Simulation summary

Q: What does r2SCAN+rVV10+SOC give for trigonal Hf3Ti2W3C4 [P3m1, #156]?
A: The electronic DOS in a window of about ±0.4 eV centered on the Fermi energy is 0.715 states/eV per atom.

Task: estimate the DFT-HSE06 result for hexagonal Zr6RuTeSe [P-6, #174].
Answer: computed band-gap energy 0.00 eV

Task: estimate the r2SCAN+rVV10 result for a neutral carbon interstitial in orthorhombic CrFeIr2 [Pmm2, #25] (32-atom host supercell) (remark: doubtful).
Answer: spin polarization near the Fermi level -5.40 %, net spin magnetic moment per cell 8.282 μ_B and largest on-site spin moment 2.756 μ_B

Q: What does DFT-r2SCAN give for the (101) surface of Nb3B2 [P4/mbm] (5.8 Å film)?
A: The E_surf is 3.46 J/m².

Task: estimate the BLYP result for F substituting for O in La3BiO [R-3m] (1 in 7).
Answer: electronic DOS in a window of about ±0.4 eV centered on the Fermi energy 1.117 states/eV per atom

Q: What does DFT-r2SCAN give for the (110) surface plane of cubic TiRuIrAl [F-43m, #216] (film 10.7 angstroms in thickness)?
A: The average nearest-neighbour interatomic distance is 2.571 Å, the z_max − z_min of the slab's atomic positions is 8.791 Å and the smallest interatomic separation is 2.490 Å.

Q: What does r2SCAN+SOC give for the (10-11) surface plane of rhombohedral PtPd2Ge4 [R-3m, #166] (film 13.5 angstroms in thickness)?
A: The work function Φ is 4.75 eV.

Task: estimate the DFT-r2SCAN result for the (010) surface plane of monoclinic Si2CGe [Cm, #8] (film 6.6 angstroms in thickness).
Answer: ionisation energy 4.92 eV

Task: estimate the DFT-PBEsol result for the (11-20) surface of Cs2Y2S3Te [P3m1] (10.3 Å film).
Answer: E_surf 0.50 J/m²

Task: estimate the DFT-r2SCAN result for orthorhombic MgZn2NiO4 [Cmmm, #65].
Answer: polycrystalline longitudinal elastic wave velocity vl 7.226 km/s, transverse wave speed cT in a polycrystalline solid 3.950 km/s and Debye temperature from elastic wave velocities 620.1 K

Task: estimate the DFT-HSE06 result for the (010) surface of SrLaIr2Ge4 [Amm2] (6.6 Å film).
Answer: computed band-gap energy 0.00 eV

Task: estimate the DFT-r2SCAN result for the (001) surface plane of monoclinic NaFeGe2O6 [C2/c, #15] (film 10.5 angstroms in thickness) (remark: not the ground state).
Answer: E_surf 1.25 J/m²

Task: estimate the DFT (LDA) result for the (110) surface plane of orthorhombic IrRh [Pmmn, #59] (film 6.6 angstroms in thickness).
Answer: work function Φ 5.42 eV

Q: What does BLYP give for Li substituting for Pd (next to 3 La and 6 Zn) in La3Pd4Zn4 [C2/m] (1 in 12) (remark: doubtful: it includes the strain energy of another functional's geometry)?
A: The substitutional energy is 1.41 eV.

Q: What does DFT-PBEsol give for tetragonal MgSc3Au2 [P4/mmm, #123]?
A: The electronic DOS in a window of about ±0.4 eV centered on the Fermi energy is 0.945 states/eV per atom.

Task: estimate the DFT (LDA) result for the (010) surface plane of orthorhombic CaAg2GeF8 [Cmmm, #65] (film 7.6 angstroms in thickness) (remark: doubtful: it includes the strain energy of another functional's geometry).
Answer: E_surf 0.21 J/m²

Task: estimate the DFT-PBEsol result for a neutral hydrogen interstitial in rhombohedral CsNa2Bi [R-3m, #166] (32-atom host supercell).
Answer: computed largest energy gap near the Fermi level 0.207 eV and computed energy gap between occupied and unoccupied states 0.000 eV

Q: What does evGW0@PBEsol give for trigonal ScAgSe2 [P-3m1, #164]?
A: The computed band-gap energy is 1.86 eV.

Q: What does DFT-r2SCAN give for the (100) surface of HfPd4In3 [I4/mmm] (11.6 Å film)?
A: The work function Φ is 4.50 eV.

Task: estimate the HSE12 result for the (110) surface plane of tetragonal Sc5Ag4Al [P4/mmm, #123] (film 7.2 angstroms in thickness).
Answer: electronic DOS in a window of about ±0.2 eV centered on the Fermi energy 0.625 states/eV per atom

Task: estimate the r2SCAN+D3(BJ) result for a substitutional tin impurity at the tellurium site (site 1 of 3) in monoclinic TaTe2 [C2/m, #12] (8.33% Sn doping).
Answer: electronic DOS in a window of about ±0.4 eV centered on the Fermi energy 0.472 states/eV per atom

Task: estimate the optB88-vdW result for the (11-20) surface of Co3AgCu2 [P3m1] (6.4 Å film) (remark: doubtful: it includes the strain energy of another functional's geometry).
Answer: E_surf 1.96 J/m²

Q: What does PET-MAD-S 1.6 (machine-learned potential) give for a neutral vacancy on the tellurium sublattice (site 2 of 3) in trigonal ordered CdS0.5Te0.5 [P3m1, #156] (vs. pure elements, 36 atoms/cell)?
A: The ΔEf is 2.30 eV.

Q: What does DD-PBE0 give for a neutral native gadolinium interstitial in orthorhombic Gd3InO6 [Cmc21, #36] (40-atom host supercell)?
A: The computed largest energy gap near the Fermi level is 1.657 eV, the computed energy gap between occupied and unoccupied states is 0.758 eV, the net spin magnetic moment per cell is 90 μ_B and the largest on-site spin moment is 6.915 μ_B.

Task: estimate the rev-vdW-DF2 result for trigonal TaMo3SSe7 [P3m1, #156].
Answer: electronic DOS in a window of about ±0.4 eV centered on the Fermi energy 0.233 states/eV per atom

Q: What does v2-sregTM give for triclinic MgCoZn11 [P-1, #2]?
A: The electronic DOS in a window of about ±0.4 eV centered on the Fermi energy is 0.349 states/eV per atom.

Q: What does SG4 give for a substitutional zinc impurity at the silver site in tetragonal Hf2AgCu [P4mm, #99] (1 out of 8)?
A: The electronic DOS in a window of about ±0.4 eV centered on the Fermi energy is 0.516 states/eV per atom.

Task: estimate the DFT-HSE06 result for the (010) surface of Au4Sn2Bi3 [C2/m] (8.4 Å film) (remark: doubtful: it includes the strain energy of another functional's geometry).
Answer: E_surf 0.41 J/m²

Q: What does HSE12 give for a (10-10)-oriented film of Zr2NiZn3 (ca. 9 Å thick, in the ordered crystal's own setting, outermost Zn sites occupied by Hg)?
A: The computed band-gap energy is 0.00 eV.

Task: estimate the GW (G₀W₀@r2SCAN) result for orthorhombic ordered PbSe0.5Te0.5 [Pmn21, #31].
Answer: computed band-gap energy 0.98 eV
When PbSe0.5Te0.5 (alloy, Fm-3m) is measured, the band gap is 0.3 eV (300 K, optical gap).

Task: estimate the DFT-r2SCAN result for a neutral vacancy on the scandium sublattice in cubic Sc2IrCo [Fm-3m, #225] (32-atom host supercell).
Answer: average outward displacement of the defect's nearest neighbors 0.035 Å and largest displacement of a host atom 0.084 Å

Q: What does rev-vdW-DF2 give for monoclinic Sn4Sb3AsS2Te8 [Cm, #8]?
A: The average distance from Sb to its 6 nearest neighbors is 3.099 Å and the average distance from As to its 6 nearest neighbors is 2.990 Å.